Computed values

| Formula | Space group | Case | expt. | Method | Remark | Result |
|---|---|---|---|---|---|---|
| BiSBr | - | 2D sheet, -1.5% biaxial strain in its plane | - | HSEsol | doubtful: the k-points may have missed a band edge, or a crossing of bands | EA 4.8 eV |
| YGa5N6 | No. 12 | - | - | PBE | doubtful | orientationally averaged effective hole mass (harmonic average) 0.647 mₑ |
| Fe4O3F5 | Cmcm | - | - | r²SCAN | - | maximum site-projected spin moment 4.100 Bohr magnetons |
| B2 NiMn | - | on the lattice of NiTi | - | PBEsol | - | average DOS within approximately ±0.2 eV of the Fermi level 0.749 states/eV per atom; average Fermi velocity 3.358 10⁵ m/s; spin polarization near the Fermi level -55.42 %; maximum site-projected spin moment 3.530 Bohr magnetons |
| CuPtInPb | F-43m | - | - | PBE | - | average DOS within approximately ±0.2 eV of the Fermi level 0.535 states/eV per atom; average Fermi velocity 7.662 10⁵ m/s |
| TaO2F | No. 131 | -2.4% biaxial strain in the (100) plane | unstrained TaO2F (Pm-3m): optical gap = 4.1 eV (powder, diffuse reflectance) | GLLB-SC | - | calculated VBM–CBM gap 4.5 eV |
| Mg6Zn2CN | P4/mmm | - | - | PBE+D3 | - | average DOS within approximately ±0.2 eV of the Fermi level 0.330 states/eV per atom |
| Sc2In | No. 194 | -1.2% biaxial strain in the (10-10) plane | - | r²SCAN | - | average DOS within approximately ±0.2 eV of the Fermi level 1.303 states/eV per atom; energy relative to the unstrained structure 2.709 meV per atom; avg. in-plane stress (+ = tension) -1.619 GPa |
| TiSn3S4Se4 | No. 12 | +2.4% uniaxial strain along [001] | - | PBEsol | - | energy relative to the unstrained structure 2.422 meV per atom; longitudinal stress in uniaxial tension (+) or compression (−) 1.508 GPa |
| Mg2Sn2Se3Te3 | No. 8 | - | - | PBEsol | - | E_f -0.5 eV per atom |
| BaSiCS | - | 2D sheet, on the lattice of PbSiCS | - | WC | doubtful | EA 4.5 eV |
| Cd4Hg2S3Se3 | No. 164 | - | - | r²SCAN | doubtful | average DOS within approximately ±0.4 eV of the Fermi level 0.178 states/eV per atom |
| half-Heusler ZrCoBi | - | - | - | GW (G0W0 from PBE) | - | calculated minimum direct band gap 1.789 eV |
| SiO2 | P6222 | - | a = 5.01, c = 5.446 Å (β-quartz), density = 2.533 g/cm³ (high quartz (hexagonal, called α in source), high-temperature form) | PBE | - | cell parameter a 5.106 Å; c 5.585 Å; mass density 2.374 g/cc; average distance from each atom to its closest neighbor 1.623 Å; shortest Si–neighbor distance in the first coordination shell 1.623 Å; longest Si–X distance (X = first-shell neighbor) 1.623 Å |
| ZrNb2N3 | No. 164 | - | - | PBE | doubtful: it includes the strain energy of another functional's geometry | E_f -1.4 eV per atom |
| β-FeP4 | - | -3% biaxial strain in the (001) plane | unstrained FeP4 (C2/c): volume = 14.55 Å³/atom (diffraction) | PET-OMat-S (machine-learned potential) | - | cell volume per atom 14 Å³/atom |
| Sn3STe2 | No. 164 | -1% uniaxial strain along [0001] | - | PBEsol | - | cell volume per atom 28 Å³/atom |
| PtAgCuCo | No. 47 | - | - | PBE | - | magnetization M 0.5 μB/atom |
| GeHfCSn | No. 156 | - | - | r²SCAN | - | cell volume per atom 20 Å³/atom |
| In4P3As | No. 38 | +2% uniaxial strain along [001] | - | HSE06@PBE | - | calculated minimum direct band gap 0.968 eV |
| CoCu3 | No. 65 | +2% uniaxial strain along [100] | - | PBEsol | - | average DOS within approximately ±0.2 eV of the Fermi level 0.690 states/eV per atom; average Fermi velocity 3.367 10⁵ m/s; spin polarization near the Fermi level -50.65 %; maximum site-projected spin moment 1.353 Bohr magnetons; energy relative to the unstrained structure 2.095 meV per atom; longitudinal stress in uniaxial tension (+) or compression (−) 3.340 GPa |
| HfTaTi2O8 | Pmmm | -0.5% biaxial strain in the (001) plane | - | CHGNet 0.3.0 (machine-learned potential) | - | cell volume per atom 12 Å³/atom |
| Sc2AlN3 | No. 139 | +1.2% biaxial strain in the (110) plane | - | PET-OMat-S+D3(BJ) (machine-learned potential) | without LO-TO splitting | maximum zone-center phonon frequency (no LO-TO splitting) 706 cm⁻¹ |
| FeCoPdMn | Pmmm | - | - | SevenNet-l3i5 (machine-learned potential) | doubtful: it relaxed to a cell whose proportions differ from the given one's by over 8% | E_f 0.0 eV per atom |
| BaSnS2 | No. 14 | - | band gap = 2.4 eV (monoclinic) | PBEsol | - | calculated minimum direct band gap 1.746 eV |
| Ti3Al5 | No. 47 | +2% biaxial strain in the (010) plane | - | EAM (force field) | - | energy relative to the unstrained structure 2.699 meV per atom; avg. in-plane stress (+ = tension) 1.147 GPa |
| TaNbC2 | No. 164 | - | - | PBEsol | - | cell parameter a 3.145 Å; c 15.39 Å; mass density 11.26 g/cc; average distance from each atom to its closest neighbor 2.220 Å; shortest interatomic distance involving Nb 2.222 Å |
| InS | No. 187 | - | InS (Pnnm): volume = 23.29 Å³/atom (diffraction) | PET-OMat-S+D3(BJ) (machine-learned potential) | - | cell volume per atom 26 Å³/atom |
| SnGeO4 | No. 31 | +1% biaxial strain in the (010) plane | - | vdW-DF-cx | doubtful: the gap is so narrow that the bands may be inverted | effective mass of electrons 0.14 mₑ |
| Mn2HgCd | Fm-3m | -2.4% uniaxial strain along [111] | - | PET-OMat-S (machine-learned potential) | - | cell volume per atom 18 Å³/atom |
| HfO2 | No. 12 | - | HfO2 (P21/c): volume = 11.53 Å³/atom (diffraction) | LDA | - | cell volume per atom 14 Å³/atom |
| La2TiAlSe6 | No. 123 | - | - | MACE-MPA-0 (machine-learned potential) | - | cell volume per atom 24 Å³/atom |